Computed values

Ga₂SbAs (P3m1, No. 156) by GGA-PBE (remark: without LO-TO splitting) → top zone-centre optical mode 239 cm^-1
Al₃Ga₅Sb₃As₅ (P3m1, No. 156) by PET-OMAD-S (machine-learned potential) (remark: without LO-TO splitting) → top zone-centre optical mode 347 cm^-1
PdBi₂ (I4/mmm, No. 139) by r²SCAN+rVV10 (remark: without LO-TO splitting) → top zone-centre optical mode 101 cm^-1
ZnSc₂GeO₆ (P6̄m2, No. 187) by MACE-MPA-0 (machine-learned potential) (remark: without LO-TO splitting) → top zone-centre optical mode 794 cm^-1
D022 vanadium trialuminide (I4/mmm, No. 139) by GGA-PBE (remark: without LO-TO splitting) → top zone-centre optical mode 378 cm^-1
wurtzite cuprous chloride (P6₃mc, No. 186) by PET-OMAD-S (machine-learned potential) (remark: without LO-TO splitting) → top zone-centre optical mode 275 cm^-1 [experiment: CuCl (F-43m): highest zone-centre phonon 166 cm⁻¹ (4.2 K, inelastic neutron scattering)]
AlInNSb (R3m, No. 160) by PET-MAD-S 1.6 (machine-learned potential) (remark: without LO-TO splitting) → top zone-centre optical mode 683 cm^-1
KRbS₃ (Cmc2₁, No. 36), uniaxially strained by +1.5% along [001] by GGA-PBEsol (remark: without LO-TO splitting) → top zone-centre optical mode 457 cm^-1